First-principles data

Crystal	Space group	System	Theory	Remark	Result	expt.
Pd2In3	P-3m1	-1.2% biaxial strain in the (0001) plane	r²SCAN	doubtful	strain energy per atom 3.614 meV/atom	-
BeSe	No. 164	-	GLLB-SC	-	theoretical Eg 4.56 eV	BeSe (F-43m): band gap = 4.2 eV
Fe2MnNi5Pt2	No. 123	+1% uniaxial strain along [100], other dimensions held	GGA-PBEsol	-	density of states within about 0.2 eV of the Fermi energy 1.278 states/eV per atom; degree of spin polarisation around EF -27.83 %; maximum local spin moment 3.224 Bohr magnetons; strain energy per atom 1.179 meV/atom; σ_uniaxial (tensile > 0) 3.394 GPa	-
bromoform (CHBr3)	P63	at 2 GPa	DFT-LDA	-	effective mass of electrons 0.82 m_e	-
ThSi2-type Si2Y	-	-	optB88-vdW	-	atomic volume 19.4 Å³ per atom	Si2Y (P6/mmm): volume = 17.53 Å³/atom (diffraction)
GaIn3S4	No. 8	+1% biaxial strain in the (100) plane	rSCAN	-	theoretical Eg 1.04 eV	-
BrHPbSe	No. 186	-	revTPSS	-	enthalpy of formation -0.43 eV/atom	-
Ru2CoAgAl6	Amm2	at 20 GPa	PET-OMAD-S (machine-learned potential)	-	atomic volume 12.3 Å³ per atom	-
NiRhF6	P-3	-	r²SCAN	-	enthalpy of formation -1.89 eV/atom	-
NpH3	P-3m1	-	DFT-LDA	-	enthalpy of formation -0.17 eV/atom	-
HfGa2-type Al2Ti	-	+1% biaxial strain in the (001) plane	r²SCAN	-	lattice constant a 3.987 Å; lattice parameter c 24.03 Å; mass per unit volume 3.541 g/cm3; average nearest-neighbor distance 2.732 Å; minimum first-shell coordination distance d_min of Ti 2.735 Å; longest Ti bond length in the first coordination shell 3.013 Å	unstrained Al2Ti (I41/amd): density = 3.512 g/cm³ (X-ray density); unstrained Al2Ti (r-Al2Ti, HfGa2 type, I41/amd): a = 3.971, c = 24.313 Å
AgAlIn2La	No. 119	-	HSE	-	theoretical Eg 0.00 eV	-
L12 FePd3	Pm-3m	at 7.5 GPa	GGA-PBEsol	-	atomic volume 13.5 Å³ per atom	-
Ag3I6Rb	No. 65	at 1.5 GPa	GGA-PBEsol	-	density of states within about 0.2 eV of the Fermi energy 0.432 states/eV per atom	-
CuPbSbTe3	No. 11	-	SG4	doubtful: the gap is so narrow that the bands may be crossed or inverted	theoretical minimum direct energy gap 0.547 eV	-
ClI3Sn	No. 186	-	rev-vdW-DF2	-	enthalpy of formation -0.74 eV/atom	-